When rhombohedral calcium zinc ruthenium oxide (Ca3Zn5Ru2O12) (R32) is calculated with DFT-PBEsol, the formation energy from the elements is -1.6 eV per atom.
When Zn substituting for Ga (7-fold site) in Y3Cu2Ga7 (C2/m) (1 in 21) is calculated with DFT-PBEsol, the substitutional energy is 0.3 eV.
When Cd on the Ga site (Cd(Ga)) in monoclinic sodium gallium germanide (Na5GaGe2) (P21/m) (1 in 4) is calculated with DFT-PBEsol, the DOS near E_F (about ±0.4 eV) is 0.324 states/eV per atom.
When Y2Pd4CuGa3 (C222) is calculated with HSEsol, the DOS near E_F (about ±0.4 eV) is 0.389 states/eV per atom.
We ran DFT (r2SCAN) on the neutral P vacancy (V(P)) (next to 6 Co and 3 Sc) in trigonal scandium cobalt phosphide (ScCoP) (P31m) (27-atom cell) and found that its mean radial shift ⟨Δr⟩ of the defect's first neighbours (negative if inward) is -0.005 Å and its greatest distance moved by any host atom is 0.407 Å.
We ran r²SCAN+D3(BJ) on In4AlP3As2 (Imm2) and found that its calculated widest DOS gap near the Fermi level E_F is 1.032 eV and its calculated electronic gap between occupied and empty levels is 1.032 eV.
When monoclinic NaLa2TlSeS3 (Pm) is calculated with DFT (LDA) (remark: doubtful: it includes the strain energy of another functional's geometry), the energy relative to the composition-weighted average of NaLa2TlSe4 and NaLa2TlS4 in their P2/m forms is 3.822 meV/atom.
When a (10-10)-oriented surface of hexagonal calcium palladium germanide (Ca2Pd6Ge3) (P-62m) (12.6 Å film) is calculated with PET-OMAD-S (machine-learned potential), the E_surf is 1.0 J/m^2.
When Ag substituting for Te (4-fold site) in Ga2Te5 (I4/m) (1 in 20) is calculated with DFT (LDA), the calculated widest DOS gap near the Fermi level E_F is 0.439 eV and the calculated electronic gap between occupied and empty levels is 0.000 eV. In experiments on Ga2Te5 (I4/m), the smallest direct gap is 1.36 eV (film, optical absorption corrected for scattering).
When a D019 Ti3Sn(0001) slab (P63/mmc) (7.0 Å film) is calculated with DFT-PBEsol, the E_surf is 1.8 J/m^2.
When Cd on the In site (Cd(In)) (10-fold site) in hexagonal Zn-In compound Zn2In3 (P63/mmc) (1 in 18) is calculated with hybrid DFT (HSE06), the DOS near E_F (about ±0.4 eV) is 0.337 states/eV per atom.
We ran DFT (LDA) on tetragonal strontium gallium sulfide (I422) and found that its calculated bandgap energy is 2.4 eV. As measured, SrGa2S4 (orthorhombic, Fddd) has a band gap of 4.4 eV.
We ran LDA (VWN) on cubic magnesium rhodium silicide (MgRh2Si) (Fm-3m) and found that its calculated bandgap energy is 0.0 eV.
We ran hybrid DFT (HSE06) on a (001)-oriented surface of tetragonal yttrium scandium nitride (YScN2) (I41/amd) (9.3 Å film) and found that its calculated bandgap energy is 1.1 eV.
We ran DFT (r2SCAN) on the (110) surface of MoPd8 (I4/mmm) (11.6 Å film) and found that its average nearest-neighbor distance is 2.686 Å, its film thickness (nucleus to nucleus) is 9.660 Å and its closest atom–atom distance is 2.656 Å.
We ran PET-MAD-S 1.6 (machine-learned potential) on tetragonal francium copper fluoride (FrCuF3) (I4/mcm) and found that its bulk modulus B is 42 GPa.
We ran DFT-PBEsol on a neutral H interstitial defect (H(i)) in tetragonal Cs2PbCl2At2 (I4/mmm) (35-atom cell) and found that its M_tot per cell is 1 μB and its largest atomic spin magnetic moment is 0.711 μB.
When a (110)-cut slab of Y-Au-Ag-In compound YAuAgIn (about 10 Å thick) is calculated with DFT (r2SCAN), the DOS near E_F (about ±0.2 eV) is 0.508 states/eV per atom.
When monoclinic zinc antimonide (ZnSb2) (P21/c) is calculated with MS-PBEl, the calculated bandgap energy is 0.4 eV.
We ran DFT (r2SCAN) on Br on the Cl site (Br(Cl)) in cubic cesium thallium rhodium chloride (Cs2TlRhCl6) (Fm-3m) (1 in 24) and found that its lattice constant a is 10.72 Å, its mean nearest-neighbor distance d_NN of the dopant site is 2.474 Å and its lattice volume change on a per-atom basis is 0.665 %.
When the neutral Ti vacancy (V(Ti)) (site 1 of 2) in monoclinic titanium palladium silicide (Ti2PdSi2) (C2/m) (30-atom cell, from the pure elements) is calculated with r²SCAN+rVV10+SOC (remark: doubtful: it includes the strain energy of another functional's geometry), the ΔE_f is 2.8 eV.
We ran r²SCAN+rVV10 on the (110) surface of LiI (Fm-3m) (8.4 Å film) and found that its E_surf is 0.3 J/m^2.
When Zn substituting for Rh in RuRhCo (P3m1) (1 in 9) is calculated with hybrid DFT (HSE06) (remark: doubtful: it includes the strain energy of another functional's geometry), the substitutional energy is -0.5 eV.
When Pt on the Au site (Pt(Au)) in cubic Ba-Au-Bi compound BaAu4Bi (F-43m) (1 in 16) is calculated with rev-vdW-DF2, the DOS near E_F (about ±0.4 eV) is 0.367 states/eV per atom.